Bi$_{4}$S$_{3}$Te$_{3}$ (space group R3m, no. 160) (under biaxial strain of +3% in the (001) plane) was studied in PBE+D3(BJ), where its a-axis length equals 4.314 Å, its length of lattice vector c equals 55.59 Å, its density equals 7.312 g/cm³, its average nearest-neighbor distance equals 2.979 Å, its smallest first-neighbour distance of tellurium equals 3.041 Å and its longest Te bond length in the first coordination shell equals 3.057 Å.
Within PBE, an atomically thin sheet of MoS$_{3}$ (uniaxial strain ε$_{xx}$ = -0.75%, x ∥ shortest lattice vector) (remark: doubtful: the cell may not be fully relaxed) is found to have a lattice parameter b of 6.675 Å, a z$_{max}$ − z$_{min}$ of the atomic positions of 7.053 Å and a lateral strain ε$_{lat}$ (in-plane) of 0.018 %.
Within r²SCAN, ZrTiVSi3 (space group Amm2) is found to have an average volume per atom of 16 Å3/atom.
Fe$_{3}$Co$_{2}$ (space group Fmmm, no. 69) (under biaxial strain of +0.75% in the (001) plane) was studied in LDA, where its magnetic moment per atom equals 2.1 μB/atom.
Within r2SCAN+rVV10, InBiGaAlSb$_{4}$ (space group C2, no. 5) is found to have a calculated energy band gap of 0.0 eV.
In2AlN3 (space group Cmc21) (-2.4% biaxial strain in the (100) plane) was studied in PBE, where its average volume per atom equals 14 Å3/atom.
hexagonal Gd$_{2}$O$_{3}$ (space group P$\bar{3}$m1, no. 164) was studied in LDA (VWN), where its calculated energy band gap equals 2.8 eV. In experiments on Gd2O3 (Ia-3), the band gap is 5.2 eV.
Within rVV10, MnMoN$_{2}$ (space group P$\bar{6}$m2, no. 187) (external pressure of 3 GPa) is found to have a magnetic moment per atom of 0.0 μB/atom.
ZrSiO$_{4}$ (space group P6$_{3}$mc, no. 186) (under biaxial strain of +2% in the (0001) plane) was studied in PBEsol, where its average volume per atom equals 24 Å3/atom. As measured, unstrained ZrSiO4 (I41/amd) has a volume of 10.94 Å³/atom (diffraction).
Within MACE-MPA-0 (machine-learned potential), Sr$_{2}$FeTaO$_{6}$ (space group P4/mmm, no. 123) (+1.5% uniaxial strain parallel to [100]) is found to have an average volume per atom of 13 Å3/atom. Measurements on unstrained Sr2FeTaO6 (P21/c) find a volume of 12.57 Å³/atom (diffraction).
Zn3InAlO6 (space group R3m) (+1% biaxial strain in the (0001) plane) was studied in LAK, where its E$_{strain}$ equals 1.687 meV/atom and its average in-plane stress (tensile positive) equals 2.481 GPa.
Within MACE-MPA-0 (machine-learned potential), fcc Ir (external pressure of 12 GPa) is found to have an average volume per atom of 14 Å3/atom. Experiment gives Ir (Fm-3m) at ambient pressure a volume of 14.15 Å³/atom (diffraction).
Within PET-OMat-S (machine-learned potential), Mn$_{6}$AuAlC$_{2}$ (space group P4/mmm, no. 123) (remark: without LO-TO splitting) is found to have a top zone-centre optical mode of 671 1/cm.
YNbO$_{4}$ (space group Cmmm, no. 65) (external pressure of 3 GPa) was studied in LDA, where its average volume per atom equals 13 Å3/atom. In experiments on YNbO4 (C2/c) at ambient pressure, the volume is 12.22 Å³/atom (diffraction).
Within r2SCAN+D3(BJ), Ga$_{8}$Se$_{5}$S$_{3}$ (space group P3m1, no. 156) ((0001) in-plane biaxial strain of +1%, no out-of-plane cell relaxation) is found to have a calculated direct band gap of 1.389 eV.
Within PBEsol, CdSnSeTe (space group R3m, no. 160) is found to have a formation energy of -0.4 eV/atom.
Within vdW-DF, La$_{3}$In (space group P6$_{3}$/mmc, no. 194) (under biaxial strain of -1.2% in the (10$\bar{1}$0) plane) is found to have an average volume per atom of 35 Å3/atom. In experiments on unstrained La3In (Pm-3m), the volume is 32.88 Å³/atom (diffraction).
HgZnTe$_{2}$ (space group R3m, no. 160) was studied in r²SCAN, where its density equals 6.766 g/cm³, its average nearest-neighbor distance equals 2.716 Å, its a-axis length equals 4.481 Å, its length of lattice vector c equals 44.13 Å and its average of the 4 shortest interatomic distances from the Hg site equals 2.810 Å.
LuTaO$_{4}$ (space group P$\bar{4}$m2, no. 115) (external pressure of 5 GPa) was studied in HSE06@PBE, where its calculated direct band gap equals 5.101 eV.
GdTl$_{9}$S$_{6}$ (space group I4/m, no. 87) was studied in PBE+U, where its highest spin magnetic moment among all atomic sites equals 6.860 μB.
WAlN2 (space group P63/mmc) was studied in PBE, where its density equals 10.42 g/cm³, its average nearest-neighbor distance equals 2.081 Å, its a-axis length equals 2.849 Å, its length of lattice vector c equals 10.83 Å and its average of the 6 shortest interatomic distances from the Al site equals 2.029 Å.
Within LDA, HfZr$_{2}$NbO$_{8}$ (space group Cm, no. 8) (remark: doubtful: it includes the strain energy of another functional's geometry) is found to have a formation energy of -3.5 eV/atom.
Within PBEsol, WTiIr2Co4 (space group Amm2) is found to have an average volume per atom of 12 Å3/atom.
Ga$_{2}$AlSb$_{3}$ (space group I$\bar{4}$m2, no. 119) (+1.5% shear deformation between [110] and [001]) was studied in PET-OMAD-S (machine-learned potential), where its E$_{strain}$ equals 0.738 meV/atom and its τ$_{shear}$ equals 0.543 GPa.
Within r2SCAN+rVV10, Ba$_{2}$BiNbO$_{6}$ (space group Amm2, no. 38) is found to have a formation energy of -2.7 eV/atom.
Within PBE, In$_{2}$PAs (space group P$\bar{4}$m2, no. 115) (remark: doubtful: it includes the strain energy of another functional's geometry) is found to have a structural energy difference relative to the P3m1 form of -7.84 meV/atom.
NaInO2 (space group P4mm) (on the lattice of CuInO2) was studied in PBE, where its average nearest-neighbor distance equals 2.140 Å.
In$_{3}$GaTe$_{3}$Se (space group Immm, no. 71) (+0.8% uniaxial strain parallel to [100]) was studied in PET-OMAD-S (machine-learned potential), where its average volume per atom equals 27 Å3/atom.
Within r2SCAN+rVV10, SiGe (space group Pmma, no. 51) (under biaxial strain of +2.4% in the (100) plane) is found to have an average volume per atom of 22 Å3/atom.
Within Stillinger-Weber (force field), Hg5Se4Te (space group I-4m2) (+2% uniaxial strain along [001], other dimensions held) (remark: without LO-TO splitting) is found to have a top zone-centre optical mode of 209 1/cm.
Within PBE, monoclinic In$_{2}$Ge$_{2}$O$_{7}$ (external pressure of 3 GPa) (remark: doubtful) is found to have a hole effective mass m$_{h}$* harmonically averaged over directions of 1.274 m_e.
Within r²SCAN, Pt$_{2}$CuAl$_{6}$ (space group P$\bar{3}$m1, no. 164) (external pressure of 2 GPa) is found to have a relative volume change of -1.515 %.